Calculated properties

r2SCAN gives Ag32RhSc31 (Im-3m) a volume per atom of 19.7 A^3/atom.
r2SCAN gives Sn3Co2Se3 (R-3) a volume per atom of 20.8 A^3/atom.
r2SCAN gives AlZnAsSe (Pmn21) a volume per atom of 22.8 A^3/atom.
r2SCAN gives Ir2Rh (Immm) a volume per atom of 14.0 A^3/atom.
r2SCAN+U predicts that SnMn3Li24Cl32 (I4/mmm) has a volume per atom of 18.5 A^3/atom.
r2SCAN+rVV10 gives KCo4Sb12 (Im-3) a volume per atom of 22.3 A^3/atom.
r2SCAN predicts that GaRuMg (Cmcm) has a volume per atom of 15.7 A^3/atom.
r2SCAN+rVV10 predicts that CrTiC2 (R-3m) has a volume per atom of 9.4 A^3/atom.
r2SCAN predicts that ReTm6O12 (R-3) has a volume per atom of 12.8 A^3/atom. As measured, it has a volume of 13.15 Å³/atom (diffraction).
r2SCAN gives CuMg2AlSe4 (I-42m) a volume per atom of 23.9 A^3/atom.
r2SCAN gives SnIn10S14 (Pm) a volume per atom of 23.8 A^3/atom.
r2SCAN predicts that ZnNi2Si (Fm-3m) has a volume per atom of 11.1 A^3/atom.